Band gap: theory against experiment

SnGeS3 (P21/c)
- measured: 2.23 eV
- calculated, DFT-r2SCAN: 1.67 eV
- calculated, DFT-PBE: 1.62 eV
- calculated, GW (G0W0@r2SCAN): 2.54 eV
- calculated, DFT-HSE06: 2.17 eV
- calculated, DFT-PBEsol: 1.24 eV

cotunnite-type PbBr2
- measured: 3.97 eV (optical gap, 8 K, polarized reflectance)
- measured: 3.93 eV (optical gap, 8 K, two-photon excitation spectroscopy)
- calculated, GW (G0W0@r2SCAN): 4.25 eV
- calculated, DD-r2SCANH: 4.52 eV
- calculated, DFT (LDA): 2.95 eV
- calculated, PBE0: 4.62 eV
- calculated, DFT-PBEsol: 3.04 eV

MnSb2Se4 (C2/m)
- measured: 0.31 eV (powder, infrared diffuse reflectance)
- calculated, DFT-HSE06: 1.30 eV
- calculated, r2SCAN+rVV10: 0.82 eV
- calculated, DFT-r2SCAN: 0.96 eV

α-S (Fddd)
- measured: 2.6 eV (native sulfur, approximate)
- calculated, HSE06+D3: 3.08 eV
- calculated, r2SCAN+rVV10: 2.22 eV
- calculated, DFT-HSE06: 3.00 eV